DFT results

- orthorhombic Zr2TeSe (Pmc21): MACE-MPA-0 (machine-learned potential) volume per atom 22.8 A^3/atom
- Au3InBiSb (Cmmm), 1 + 1 superlattice: SG4 DOS within ~0.4 eV of E_F 0.469 states/eV per atom
- trigonal MnS2 (manganese disulfide) (P-3m1): HSE06 hybrid DFT maximum local spin moment 3.439 μ_B [observed: MnS2 (Pa-3): ordered moment = 5 μB (for Mn, 4.2 K)]
- Na4SiGeO6 (Cm), 2 + 2 superlattice: HSE06 hybrid DFT volume per atom 13.4 A^3/atom
- hexagonal MoP (molybdenum phosphide) (P63/mmc): r2SCAN-L volume per atom 14.6 A^3/atom [observed: MoP (P-6m2): volume = 14.35 Å³/atom (diffraction)]
- orthorhombic V2Ru2CoNiPt2 (Pmmm), 2 + 2 superlattice: r2SCAN meta-GGA crystallographic density D_x 13.02 g cm⁻³, mean nearest-neighbor separation 2.578 Å, cell length a 3.588 Å, length of lattice vector b 3.702 Å, c lattice constant 15.59 Å, mean Ni–neighbor distance (12 nearest neighbors) 2.646 Å
- monoclinic Mn-Fe-Co compound Mn3Fe3Co2 (P21/m), 2 + 2 superlattice: MEAM (force field) VRH shear modulus G 37.62 GPa, Hill-averaged Young's modulus 105.2 GPa, Poisson's ratio from the Hill-averaged bulk and shear moduli 0.399, polycrystalline longitudinal elastic wave velocity v_l 5.287 km s⁻¹, polycrystalline transverse sound velocity 2.172 km s⁻¹, Θ_D (elastic) 322.2 K
- cubic lithium lutetium palladium germanide (LiLuPdGe) (F-43m): DFT (PBEsol) volume per atom 16.0 A^3/atom
- CoNi (P4/nmm), 2 + 2 superlattice: DFT (PBEsol) volume per atom 10.3 A^3/atom
- trigonal Cs2Al2BiAsH2 (P3m1), 1 + 1 superlattice: r2SCAN meta-GGA m_h* (harmonic average over directions) 0.184 m_e
- tetragonal La-Au-Sn compound LaAu2Sn2 (P4/nmm): r2SCAN meta-GGA (remark: doubtful) DOS within ~0.4 eV of E_F 0.358 states/eV per atom
- Mo2SiP (Pmc21), 1 + 1 superlattice: r2SCAN meta-GGA volume per atom 14.7 A^3/atom